rhombohedral F3Ga, cell parameters taken from AlF3
functional: GGA-PBE
theoretical smallest direct gap: 5.044 eV
observed: unstrained F3Ga (rhombohedral, R-3c): band gap = 9.6 eV

InAlAsSb [R3m]
functional: GGA-PBEsol
density of states at the Fermi level: 0.025 states/eV per atom

defect chalcopyrite CdIn2Se4 [#82], (100) biaxial strain, ε = +3.6%
functional: PBE0
theoretical band gap: 2.17 eV
observed: unstrained CdIn2Se4 (β, I-4): band gap = 1.3 eV (indirect, absorption edge)

AlN, cell parameters taken from GaN
functional: DFT-LDA
static permittivity: 9.4
observed: unstrained AlN (P63mc): static permittivity = 8.8 (298 K)

FeNi [#10], shear strain of +2.25% between the [100] and [010] directions
functional: GGA-PBE
net moment: 1.63 μB per atom
observed: unstrained Fe0.5Ni0.5 (alloy, Fm-3m): saturation moment per atom = 1.65 μB (magnetisation)

La2Au2SnAs [P-6m2], -2% biaxial strain in the (0001) plane
functional: CHGNet 0.3.0 (machine-learned potential)
volume: 25.3 Å³ per atom

gamma-AlTi [#123]
functional: PBE+rVV10L
remark: without LO-TO splitting
top optical phonon: 307 cm⁻¹

N2NaNb [#166], (0001) biaxial strain, ε = +1%
functional: r2SCAN meta-GGA
volume: 12.1 Å³ per atom

ordered Ga0.5Al0.5Sb [#160]
functional: GGA-PBEsol
bulk modulus: 53 GPa

AlLuO3 [#194]
functional: GGA-PBE
density: 7.275 g/cm³
mean distance to the nearest neighbour: 1.937 Å
lattice constant a: 3.385 Å
lattice constant c: 11.50 Å
shortest distance from Al to another atom: 1.841 Å
observed: a = 3.614, c = 10.5 Å; AlLuO3 (perovskite, Pnma): density = 8.3 g/cm³ (single crystal, Ce-activated)

CoNi3O4 [#10], +1.5% [100] uniaxial strain
functional: rigid-ion Morse (force field)
energy relative to the unstrained cell: 1.758 meV/atom
uniaxial stress, positive in tension: 4.025 GPa

ordered Ge0.2Sn0.8 [#166], -1.2% [010] uniaxial strain
functional: SevenNet-l3i5 (machine-learned potential)
energy relative to the unstrained cell: 0.391 meV/atom
uniaxial stress, positive in tension: -0.313 GPa

LaO4Ta [#31]
functional: GGA-PBEsol
volume: 24.0 Å³ per atom
observed: LaO4Ta (Cmc21): volume = 13.61 Å³/atom (diffraction)

N2TaW [#164]
functional: DFT-LDA
density of states within about 0.2 eV of the Fermi level: 0.409 states/eV per atom
mean Fermi velocity: 6.016 10⁵ m/s

CuIn10Mn3 [#194]
functional: GGA-PBE
lattice constant a: 8.955 Å
lattice constant c: 8.730 Å

Ag3AuCu2Sn2 [#6], (010) biaxial strain, ε = -1.5%
functional: PW91
density of states within about 0.2 eV of the Fermi level: 0.281 states/eV per atom
mean in-plane stress, positive in tension: -1.370 GPa

InNbO4 [Cmmm], +3.6% biaxial strain in the (010) plane
functional: GGA-PBEsol
lattice constant a: 7.006 Å
lattice constant b: 6.836 Å
lattice constant c: 3.248 Å
density: 5.801 g/cm³
mean distance to the nearest neighbour: 2.040 Å
shortest distance from In to its first shell of neighbours: 2.182 Å

AlInO3 [#161]
functional: GLLB-SC
theoretical band gap: 4.38 eV

Mg3Sb2As2P2 [Cmm2], +1% uniaxial strain along [010], other dimensions held
functional: vdW-DF-cx
density of states within about 0.2 eV of the Fermi level: 0.229 states/eV per atom

S6WZn3 [#225]
functional: GGA-PBE
theoretical band gap: 0.00 eV

Cd2PbSSe2 [#164], (0001) biaxial strain, ε = +3.6%
functional: GGA-PBE
volume: 25.5 Å³ per atom

CdCu2O4Sn [#12], (001) biaxial strain, ε = +2%
functional: GGA-PBEsol
energy relative to the unstrained cell: 7.118 meV/atom
mean in-plane stress, positive in tension: 4.337 GPa

Mo2S3Te [P3m1], -0.75% uniaxial strain along [0001]
functional: PBE+D3(BJ)
remark: without LO-TO splitting
top optical phonon: 452 cm⁻¹

AsBrW [#156]
functional: GGA-PBEsol
remark: doubtful: it includes the strain energy of another functional's geometry
energy relative to the P63mc order: 134.5 meV/atom

Ge7Si6Sn [#5]
functional: GGA-PBEsol
volume: 22.1 Å³ per atom

Ca2F6Sr [#139], (001) biaxial strain, ε = +1%
functional: GGA-PBE
volume: 15.1 Å³ per atom

GaN3Y2 [#139]
functional: GGA-PBEsol
remark: without LO-TO splitting
top optical phonon: 709 cm⁻¹

Ag3IrN [#221]
functional: SevenNet-0 (machine-learned potential)
remark: without LO-TO splitting
top optical phonon: 423 cm⁻¹

CdCoO2 [#166]
functional: GGA-PBE
remark: doubtful: the average over energy may be far from the value at the Fermi level itself, and can even change the other way
density of states within about 0.2 eV of the Fermi level: 0.962 states/eV per atom

HfO4Si [#164], at a pressure of 2 GPa
functional: GGA-PBE
volume: 22.2 Å³ per atom
observed: HfO4Si (I41/amd) at ambient pressure: volume = 10.73 Å³/atom (diffraction)

spinel CdS4Y2 [#227], (001) biaxial strain, ε = -0.5%
functional: PET-OMAD-S (machine-learned potential)
volume: 24.5 Å³ per atom

ordered In0.5Al0.5Sb [#156]
functional: GLLB-SC
mean electron mass: 0.06 electron masses